DFT results

SevenNet-l3i5 (machine-learned potential) run on HfZrVNb2N5 (Imm2) finished: mean atomic volume = 11 Å³/atom
PBE+U run on EuMo2Fe10 intermetallic (Immm, no. 71) finished: net spin moment = 0.9 μB/atom
PBE run on ordered Mg0.625Zn0.375O (R3m, no. 160) finished: lattice parameter a = 3.012 angstrom, cell parameter along the c axis = 60.31 angstrom, D_calc = 4.684 g/cc, mean NN distance = 2.138 angstrom
r²SCAN run on TaVO2Se2 (Cmmm, no. 65) (remark: doubtful: the average over energy may be far from the value at the Fermi level itself, and can even change the other way) finished: DOS near EF (about ±0.4 eV) = 0.422 states/eV per atom
PBEsol run on MgZn3O4 (Pmm2), +1.6% uniaxial strain along [100], other dimensions held finished: electron effective mass m* = 0.20 m_0
PBE+D3(BJ) run on Hf2SSe3 (P-3m1), P-3m1 order with 12% unlike pairs finished: formation enthalpy = -1.4 eV/atom
PET-OMAD-S+D3(BJ) (machine-learned potential) run on SbSBr (Pnma), +2.25% biaxial strain in the (001) plane finished: mean atomic volume = 25 Å³/atom; vs experimental value: unstrained SbSBr (Pnma): volume 26.75 Å³/atom (diffraction)
SevenNet-0 (machine-learned potential) run on willemite-II silicon nitride, external pressure of 8 GPa finished: lowest zone-center optical phonon frequency (negative if imaginary) = 253.9 cm^-1